First-principles data

r²SCAN predicts that ordered Cd0.25Zn0.75S0.5Se0.5 (R3m) has a hole mass (harmonic mean over directions) of 0.331 m_e.

PET-MAD-S 1.6 (machine-learned potential) predicts that LaH2F (P4/mmm) has a shear modulus (Hill average) of 18.54 GPa, a Young's modulus (Hill average) of 48.69 GPa, an elastic constant C11 of 110.2 GPa, an elastic constant C12 of 5.46 GPa, an elastic constant C13 of -9.26 GPa and an elastic constant C33 of 209.1 GPa.

rev-vdW-DF2 predicts that GaCBr (P-3m1) has a density of 5.197 g/cm³, a mean distance to the nearest neighbour of 2.077 Å, a lattice constant a of 3.422 Å, a lattice constant c of 10.19 Å and a mean distance from the Br site to its 3 nearest neighbours of 2.688 Å.

PBEsol predicts that GdScTe2 (R-3m) (-1.6% uniaxial strain along [1-100]) has a mean Fermi velocity of 2.975 10⁵ m/s, a largest spin moment on one atom of 6.681 μB, an energy relative to the unstrained cell of 0.841 meV/atom and a uniaxial stress, positive in tension of -0.675 GPa.

LDA gives NiAlF5 (Immm) a volume of 11 Å³/atom.

PBEsol+SOC gives Pb2ZnS2Te (I4mm) (remark: doubtful: it includes the strain energy of another functional's geometry) a formation energy of -0.2 eV/atom.

PBEsol predicts that VTaSe4 (P-6m2) ((0001) plane strained biaxially by +1.6%, remaining dimensions unchanged) has a magnetic moment of 0.1 μB/atom.

PBEsol gives Ba2SrTi3O9 (P4/mmm) (under uniaxial strain of -4.5% in the [100] direction, other dimensions fixed) an energy relative to the unstrained cell of 30.54 meV/atom and a uniaxial stress, positive in tension of -18.64 GPa.

optB88-vdW predicts that TaNb3VN5 (R3m) (at p = 4 GPa) has a density of states within about 0.2 eV of the Fermi level of 0.567 states/eV per atom.

PBE gives ordered TiGa0.5Al0.5 (P4/mmm) a lowest optical phonon at the zone centre (negative if imaginary) of 151.4 cm⁻¹.

PBE+D3(BJ) gives Bi4P3Cl3 (C2/m) (biaxial ε∥ = -2.25%, (001) plane) a lattice constant a of 18.90 Å, a lattice constant b of 3.485 Å, a lattice constant c of 7.508 Å, a density of 7.013 g/cm³, a mean distance to the nearest neighbour of 2.750 Å and a shortest distance from P to its first shell of neighbours of 2.298 Å.

PET-MAD-S 1.6 (machine-learned potential) gives AlSc3O6 (R3) (uniaxial [0001] strain of -3%) an energy relative to the unstrained cell of 6.916 meV/atom and a uniaxial stress, positive in tension of -6.785 GPa.

LDA gives β-In2S3 ((001) plane strained biaxially by -1.5%, remaining dimensions unchanged) a calculated smallest direct gap of 1.183 eV. Experiment gives unstrained In2S3 (β, tetragonal, spinel type, I41/amd) a smallest direct gap of 2.03 eV.

PBE+U gives Nd2NiPtO6 (P21/c) a formation energy of -2.5 eV/atom.

LDA gives an ultrathin sheet of BiSbS3 (isotropic in-plane strain of +1.6%) an energy relative to the unstrained cell of 3.878 meV/atom and a mean in-plane stress, positive in tension of 1.544 N/m.

r2SCAN0 gives In3Al3N5P (P3m1) ((0001) plane strained biaxially by +1.5%, remaining dimensions unchanged) a calculated band gap of 0.6 eV.

PBE gives K2SiF6 (Fm-3m) (biaxial ε∥ = +1%, (111) plane) a calculated band gap of 8.1 eV. Experimentally, unstrained K2SiF6 (Fm-3m) has an optical gap of 9.6 eV (powder, 7.3 K, exciton peak in synchrotron VUV luminescence excitation spectrum).

MACE-MPA-0 (machine-learned potential) predicts that ordered PbS0.5Se0.5 (P4/mmm) (uniaxial [001] strain of +3%) (remark: without LO-TO splitting) has a highest zone-center phonon of 77 cm-1.

r²SCAN gives Hf2W2AlC3 (P-3m1) (biaxial ε∥ = -3%, (0001) plane) a strain normal to the (0001) plane of 2.014 %.

revTPSS predicts that In2GaPSb2 (I-4m2) has a volume of 30 Å³/atom.

EAM (force field) gives NiCu3 (C2/m) ((001) plane strained biaxially by +2.25%, remaining dimensions unchanged) an energy relative to the unstrained cell of 11.62 meV/atom and a mean in-plane stress, positive in tension of 6.790 GPa.

PBEsol predicts that Hf2Nb2CrN5 (I4/mmm) has a calculated band gap of 0.0 eV.

optB86b-vdW predicts that tetragonal PbVO3 (spins antiparallel between neighbouring (110) planes) has a magnetic moment of 0.0 μB/atom.

WC gives rock-salt SnTe a bulk modulus of 48 GPa. When it is measured, the bulk modulus is 44.7 GPa (cubic, single crystal, 150 K, from single-crystal elastic constants).

PBEsol gives cubic GaN a volume of 11 Å³/atom. Experimentally, GaN (P63mc) has a volume of 11.52 Å³/atom (diffraction).

Tersoff (force field) gives GeSi3 (C2/m) (at 1 GPa) a lowest optical phonon at the zone centre (negative if imaginary) of 142.4 cm⁻¹.

PET-MAD-S 1.6 (machine-learned potential) gives Y4Sb2Te3 (P-43m) a formation energy of -1.0 eV/atom.

PBE predicts that LaNbO4 (I41/a) (+1.5% biaxial strain in the (001) plane) has an energy relative to the unstrained cell of 4.093 meV/atom and a mean in-plane stress, positive in tension of 3.145 GPa.

LDA gives In2AlAs2Sb (Imm2) a lowest optical phonon at the zone centre (negative if imaginary) of 45.76 cm⁻¹.

HSE06@PBE predicts that NaClF2 (R-3m) has a calculated band gap of 4.8 eV.

r2SCANh gives TiO2 (P6222) (at p = 6 GPa) a calculated band gap of 5.0 eV. Experimentally, TiO2 (phase not stated) at ambient pressure has a band gap of 3.0 eV (bulk).

PBEsol+D3(BJ) gives ringwoodite (Mg2SiO4) a volume of 9 Å³/atom. In experiments on it, the volume is 9.36 Å³/atom (diffraction).